According to DFT (r2SCAN), TiOsP (P-62m) (-3% biaxial strain in the (10-10) plane) has a total energy per atom referenced to zero strain of 37.73 meV/atom and an avg. in-plane stress (+ = tension) of -14.97 GPa.
At the SevenNet-0 (machine-learned potential) level, Y3Sc2GaN6 (Cm) shows a K_0 of 164 GPa.
According to SCAN, Ir2ZnB2 (I4/mmm) (-2.4% biaxial strain in the (001) plane) has a calculated bandgap energy of 0.0 eV.
At the MACE-MPA-0 (machine-learned potential) level, NiMoP2 (P6_3/mmc) (uniaxial strain ε = +1.2% along [0001]) shows a lowest zone-center optical phonon frequency (negative if imaginary) of 90.55 cm-1.
According to GW (G0W0 from PBEsol), InAlO3 (P6_3/mmc) (uniaxial strain ε = +1% along [0001]) has a calculated minimum direct band gap of 4.414 eV.
According to DFT (PBE), w-BN (P63mc) (+2% biaxial strain in the (0001) plane) has a strain along the (0001) plane normal of -0.211 %.
At the DFT (LDA) level, VCo2Ge (Fm-3m) (at 8 GPa) shows a calculated bandgap energy of 0.0 eV.
At the DFT (PBEsol) level, SnGe3O8 (P2) (uniaxial strain ε = +1% along [001]) shows a total energy per atom referenced to zero strain of 0.857 meV/atom and a longitudinal stress in uniaxial tension (+) or compression (−) of 2.983 GPa.
According to DFT (PBE), HfGe2SiO8 (Cmmm) has an electron band mass of 0.34 mₑ.
At the WC level, hcp Ni (P63/mmc) (remark: doubtful: it includes the strain energy of another functional's geometry) shows an energy relative to the face-centred cubic (fcc) structure of 29.36 meV/atom.
According to DFT (PBE), ZrTi2VO8 (Cmm2) has a maximum atom-resolved spin moment of 0.929 μ_B.
At the rigid-ion Morse (force field) level, ZrTiO4 (Pmn2_1) (biaxially strained by -1% in the (001) plane) shows a total energy per atom referenced to zero strain of 1.509 meV/atom and an avg. in-plane stress (+ = tension) of -1.276 GPa.
At the DFT (PBE) level, cubic LaTiO3 (Pm-3m) shows an average volume per atom of 12 Å³ per atom. When it is measured, the volume is 12.05 Å³/atom (diffraction).
According to DFT (PBE), Li2TbMn6Cu3 (Ama2) has a unit-cell edge length a of 16.89 Å, a lattice parameter b of 8.818 Å and a c of 4.887 Å.
According to PET-MAD-S 1.6 (machine-learned potential), a sheet of Hf2Zr3S10 (strained -1.2% along both in-plane axes) has a total energy per atom referenced to zero strain of 3.142 meV/atom and a mean normal membrane stress (tension positive) of -1.096 N/m.
According to DFT (PBE), MgZnTi2O6 (R3) has an average volume per atom of 11 Å³ per atom.
At the DFT (PBE) level, orthorhombic NaTaO3 (Pnma) shows a calculated minimum direct band gap of 2.619 eV. Experiment gives it a band gap of 4.0 eV (orthorhombic perovskite).
According to DFT (LDA), In5Al2NAs6 (Imm2) (remark: doubtful: it includes the strain energy of another functional's geometry) has a formation energy from the elements of -0.2 eV/atom.
According to DFT (PBEsol), MgZnO2 (I4_1/amd) (uniaxial strain ε = +1% along [100]) has a total energy per atom referenced to zero strain of 0.518 meV/atom and a longitudinal stress in uniaxial tension (+) or compression (−) of 1.864 GPa.
According to PET-OMAD-S (machine-learned potential), K5RbS6 (Amm2) has an isotropic shear modulus μ (Hill approximation) of 10.19 GPa and a Hill Young's modulus E_H of 26.04 GPa.
According to DFT (PBEsol), LuAgOSe (I4_1md) has a formation energy from the elements of -1.5 eV/atom.
At the DFT (r2SCAN) level, InScAl2N4 (P3m1) (-1% biaxial strain in the (10-10) plane) shows an electron band mass of 0.30 mₑ.
According to DFT (r2SCAN), Co2Ti2SiGe (P-6m2) has a magnetization M of 0.9 μ_B/atom.
At the PET-OMat-S (machine-learned potential) level, β-Ge3N4 (initial symmetry P63/m) shows a formation energy from the elements of -0.1 eV/atom. Experimentally, Ge3N4 (phase not stated) has a formation enthalpy of -15.7 kcal/mol (298 K).